First-principles data

[r²SCAN] Cl₄Rb₂Zn (space group Pnma): cell volume per atom = 31 A^3/atom; vs measured: volume = 30.21 Å³/atom (diffraction)
[r²SCAN+U] Na4NiO4 (space group P-1): cell volume per atom = 13 A^3/atom
[r²SCAN] Zr2MnFe3 (space group R-3m): cell volume per atom = 15 A^3/atom
[r²SCAN] ZnSc2S4 (space group Fd-3m): cell volume per atom = 21 A^3/atom
[r²SCAN+rVV10] Ba3MgTl (space group Cmcm): cell volume per atom = 44 A^3/atom
[r²SCAN] HfTiN2 (space group R-3m): cell volume per atom = 11 A^3/atom
[r²SCAN+rVV10] Mg₄MnTe₅ (space group I4̄): cell volume per atom = 33 A^3/atom
[r²SCANh] O₅W₂ (space group Cmmm): cell volume per atom = 13 A^3/atom